DFT results

## hexagonal YTe (P63/mmc)
r2SCAN results
volume: 29.4 Å³ per atom
lab value: YTe (Fm-3m): volume = 28.57 Å³/atom (diffraction)

## orthorhombic CdSnO2 (Pmm2), at a pressure of 8 GPa
SCAN+rVV10 results
electron effective mass: 0.27 electron masses

## rhombohedral Na4ZnP2 (R-3m)
SOGGA results
formation energy: -0.29 eV per atom

## rhombohedral Ti3IrNi3Si5 (R3m), (0001)-plane biaxial strain: +2%
r2SCAN results
volume: 15.1 Å³ per atom

## trigonal Ni3Co4Pt3 (P3m1)
vdW-DF2 results
formation energy: 0.04 eV per atom

## tetragonal Mn2IrCo2PdGa2 (P4mm)
BEEF-vdW results
magnetic moment: 1.20 μB per atom

## Ca3PSb (Pmmn)
WC results
median energy of the optical transitions: 2.964 eV

## trigonal SiSb4Se7 (P-3m1)
PBEsol0 results
remark: doubtful
theoretical band gap: 0.77 eV

## Al4N2PAs (R3m), +1.2% biaxial strain in the (11-20) plane
r2SCAN results
density of states within about 0.2 eV of the Fermi level: 0.075 states/eV per atom
energy relative to the unstrained cell: 3.318 meV/atom
mean in-plane stress, positive in tension: 2.960 GPa

## Li2YbErF8 (I-4)
HSE06 results
remark: 4f moments left out
magnetic moment: 0.25 μB per atom

## orthorhombic InAl4P4Sb (Imm2)
SOGGA11 results
volume: 23.0 Å³ per atom

## monoclinic CsGaSe2 (C2/c)
SOGGA results
remark: without LO-TO splitting
highest zone-center phonon: 285 cm⁻¹